Simulation summary

1. PtS [P42/mmc], neutral Pt vacancy, under -1% of biaxial strain in the (001) plane, 32-atom cell: GGA-PBEsol calculated widest gap near the Fermi level 0.413 eV, calculated gap between filled and empty levels 0.000 eV [expt.: undoped PtS (P42/mmc): band gap = 1.4 eV (powder, diffuse reflectance)]
2. rock-salt NbC [Fm-3m]: MEAM (force field) volume 11.9 Å³/atom [expt.: volume = 11.16 Å³/atom (diffraction)]
3. 2H-WS2 [P6_3/mmc]: vdW-DF2 electron effective mass 0.52 m_e
4. Pt [I4/mmm], neutral Pt vacancy, under -1% of biaxial strain in the (001) plane, 27-atom cell: GGA-PBE mean outward shift of the defect site's first shell of neighbours -0.063 Å, largest shift of a host atom 0.067 Å
5. α-Sr3P2O8 [R-3m], F substituting for O (2-fold site), 12.5% F: r²SCAN net spin moment of the cell 1 μB, largest spin moment on one atom 0.286 μB
6. V2W3(110) surface [C2/m], 8.2 Å thick film: PET-OMat-S (machine-learned potential) surface energy 3.16 J/m2
7. GaAlN2(100) surface [P-4m2], 11.0 Å thick film: PBE0@PBE calculated band gap 4.04 eV
8. NbMo3S3Se2Te3 [Pm]: rev-vdW-DF2 volume 22.3 Å³/atom
9. mullite-type Bi2Al4O9, neutral vacancy on the oxygen sublattice (VO) (site 3 of 4), 30-atom host supercell, chemical potentials taken from the elemental phases: GGA-PBEsol (remark: doubtful: it includes the strain energy of another functional's geometry) formation energy 4.88 eV
10. SnSi [I-4m2]: GGA-PBE density of states within about 0.2 eV of the Fermi level 0.416 states/eV per atom, mean Fermi velocity 12.19 10⁵ m/s
11. SnGeS2 [Cm]: GGA-PBEsol shortest distance between two atoms 2.577 Å
12. Mo2SSe3 [P3m1], neutral antisite sulfur on the selenium sublattice (SSe) (site 1 of 3), 24-site supercell: DFT-LDA calculated widest gap near the Fermi level 0.680 eV, calculated gap between filled and empty levels 0.680 eV